Calculated properties

Compound	Symmetry	System	Theory	Remark	Result	measured
AsGeRu2Sr	I4mm, tetragonal	+3% biaxial strain in the (001) plane	PET-OMat-S (machine-learned potential)	-	lowest zone-centre optic mode frequency (negative when imaginary) 99.01 cm⁻¹	-
O3SiZn ilmenite	-	-2.25% uniaxial strain along [1-100]	DFT-HSE06	-	lowest zone-centre optic mode frequency (negative when imaginary) 146.1 cm⁻¹	-
ordered AlTe0.5Se0.5	C2, monoclinic	-	HISS	-	volume per atom 22.3 Å3/atom	-
Bi4O7	P-1	+2% biaxial strain in the (001) plane	DFT-PBEsol	-	volume per atom 15.8 Å3/atom	unstrained Bi4O7 (P-1): volume 15.47 Å³/atom (diffraction)
YTi2Fe3	P4/mmm	-	PET-OMat-S (machine-learned potential)	without LO-TO splitting	maximum zone-center phonon frequency (no LO-TO splitting) 329 cm⁻¹	-
Rb4AuBr2Cl	P2/m	-	TASK	doubtful	conduction-band effective mass 1.10 m_0	-
AuCu2Zn	I-4m2, tetragonal	-	HSEsol	-	calculated energy band gap 0.00 eV	-
CoPdZn10	C2/m, monoclinic	-	DFT-r2SCAN	-	average DOS within approximately ±0.4 eV of the Fermi level 0.319 states/eV per atom	-
Cr3Si-type Nb3Sb	-	at 2 GPa	OFR2	-	volume per atom 17.9 Å3/atom	Nb3Sb (Pm-3n) at ambient pressure: volume 18.19 Å³/atom (diffraction)
Cs2K2Mg4SbAs3	I4mm	+0.75% biaxial strain in the (001) plane	mBJ	-	calculated lowest direct bandgap 2.196 eV	-
Ba3Bi2CaSn2	Fmmm, orthorhombic	-	DFT-PBEsol	doubtful: the cell and its end members may not have kept one structure	E_mix (ref. Ca2SnBi and Ba2SnBi, both P4/mmm) 33.23 meV/atom	-
Al2AsInP2	I-4m2, tetragonal	-	DFT-PBEsol	without LO-TO splitting	maximum zone-center phonon frequency (no LO-TO splitting) 418 cm⁻¹	-